Simulation summary

* ZnCd3Te4 (zinc cadmium telluride) (space group Amm2, orthorhombic): vdW-DF2 (remark: doubtful: the gap is so narrow that the bands may be crossed or inverted) calculated E_gap 0.06 eV
* MoWSe4 (space group P-6m2): HSE06+D3(BJ) calculated min. direct gap 1.861 eV [measured: MoWSe4 (alloy, P63/mmc): smallest direct gap 1.56 eV (optical absorption at room temperature)]
* intermetallic VRhZn (space group P4/nmm, tetragonal): optB88-vdW (remark: doubtful: the average over energy may be far from the value at the Fermi level itself, and can even change the other way) density of states within about 0.2 eV of the Fermi energy 0.684 states/eV per atom
* Ga5B3N6As2 (space group P3m1): HSE06 volume 11.8 Å³ per atom